Calculated properties

Calculations on gallium incorporated on the indium sublattice (GaIn) in hexagonal RaIn2P2 (space group P6_3/mmc, no. 194) (substitution level 1/12) with HSE06 yield a calculated widest gap near the Fermi level of 0.439 eV and a calculated gap between filled and empty levels of 0.439 eV. Calculations on rhombohedral Sn3PO4F3 (space group R3, no. 146) with HSE06 yield a calculated widest gap near the Fermi level of 4.922 eV and a calculated gap between filled and empty levels of 4.922 eV. Experiment gives it an optical gap of 4.31 eV (at room temperature, by diffuse reflectance, on a powder). Calculations on tetragonal Ag2HgI4 (space group P-42m, no. 111) with vdW-DF2 yield a calculated widest gap near the Fermi level of 0.959 eV and a calculated gap between filled and empty levels of 0.959 eV. Measurements on Ag2HgI4 (I-4) find a band gap of 2.45 eV (nanostructure, diffuse reflectance). Calculations on a neutral gallium-site vacancy (VGa) (site 2 of 2) in orthorhombic InGa4N5 (space group Imm2, no. 44) (simulation box of 30 atoms) with HSE06 (remark: doubtful) yield a calculated widest gap near the Fermi level of 0.884 eV. When InGa4N5 (alloy, P63mc) is measured, the band gap is 2.66 eV (film, 45 nm, band-edge photoluminescence peak). With HSE06, we obtain for a neutral interstitial hydrogen atom (H(i)) in trigonal CsLaPbF6 (space group P3, no. 143) (simulation box of 27 atoms) (remark: doubtful: a hybrid seldom loses a moment, so this one has probably kept a false state from its start) a calculated widest gap near the Fermi level of 5.044 eV, a calculated gap between filled and empty levels of 0.000 eV, a net spin moment of the cell of 0.000 μB and a largest spin moment on one atom of 0.000 μB. With TASK, we obtain for Se substituting for S (next to 2 S) in KTlS3 (space group Cc) (1 in 24) a calculated widest gap near the Fermi level of 1.753 eV and a calculated gap between filled and empty levels of 1.753 eV. With HSE06, we obtain for KFeSe2 (space group C2/c) a calculated widest gap near the Fermi level of 2.003 eV, a calculated gap between filled and empty levels of 2.003 eV and a largest spin moment on one atom of 3.623 μB. When it is measured, the ordered moment is 3 μB (for Fe, give or take 0.2). With PBEsol+D3(BJ), we obtain for selenium incorporated on the gallium sublattice (SeGa) in spinel ZnGa2O4 (space group Fd-3m, no. 227) (substitution level 1/8) (remark: doubtful) a calculated widest gap near the Fermi level of 1.364 eV. Calculations on a neutral germanium-on-sulfur antisite defect (GeS) (site 3 of 3) in a sheet of InGeS3 (simulation box of 30 atoms) with LDA yield a calculated widest gap near the Fermi level of 0.491 eV and a calculated gap between filled and empty levels of 0.491 eV. Calculations on rhombohedral In2B25P27 (space group R3m, no. 160) (dopants on mutually distant sites) with AM05 yield a calculated widest gap near the Fermi level of 0.836 eV and a calculated gap between filled and empty levels of 0.836 eV. With HSE06, we obtain for antimony incorporated on the tellurium sublattice (SbTe) (site 3 of 4) in monoclinic Hg2Zn3SeTe4 (space group Cm, no. 8) (substitution level 1/12) a calculated widest gap near the Fermi level of 0.505 eV and a calculated gap between filled and empty levels of 0.000 eV. With r2SCAN, we obtain for titanium incorporated on the vanadium sublattice (Ti(V)) in orthorhombic Rb2LiVS4 (space group Fddd, no. 70) (substitution level 1/4) a calculated widest gap near the Fermi level of 1.668 eV and a calculated gap between filled and empty levels of 0.000 eV.